## ScPdAs [No. 189]
DFT (r2SCAN) results
V/N: 17 Å^3/atom

## rubidium superoxide (RbO2) [No. 71]
DFT (r2SCAN) results
V/N: 20 Å^3/atom
measured: RbO2 (I4/mmm): volume = 21.23 Å³/atom (diffraction)

## PdN2F3 [No. 12]
r²SCAN+rVV10 results
V/N: 14 Å^3/atom

## Y4RuAu3 [P4/mmm]
DFT (r2SCAN) results
V/N: 22 Å^3/atom

## Ta3Nb2 [I4/mmm]
DFT (r2SCAN) results
V/N: 18 Å^3/atom

## TiPd5Au6 [No. 65]
DFT (r2SCAN) results
V/N: 16 Å^3/atom

## Cr4RhIr3 [No. 51]
DFT (r2SCAN) results
V/N: 14 Å^3/atom

## RbNa2I3 [No. 71]
r²SCAN+rVV10 results
V/N: 40 Å^3/atom

## CaLa2Cu9 [No. 166]
DFT (r2SCAN) results
V/N: 16 Å^3/atom

## Mg11Pd4Au9 [No. 65]
DFT (r2SCAN) results
V/N: 17 Å^3/atom

## Rb4Bi3UTe8 [R-3m]
r²SCAN+rVV10 results
V/N: 38 Å^3/atom

## UPu2Cl8 [C2/m]
r²SCAN+rVV10 results
V/N: 24 Å^3/atom

## Li2TiIr2ZnGa2 [No. 115]
DFT (r2SCAN) results
V/N: 14 Å^3/atom

## LaCu6Ge2 [No. 123]
DFT (r2SCAN) results
V/N: 15 Å^3/atom

## K3SmDy2S6 [No. 12]
r²SCAN+rVV10 results
V/N: 26 Å^3/atom

## Ti2Zn2Ga [No. 65]
DFT (r2SCAN) results
V/N: 16 Å^3/atom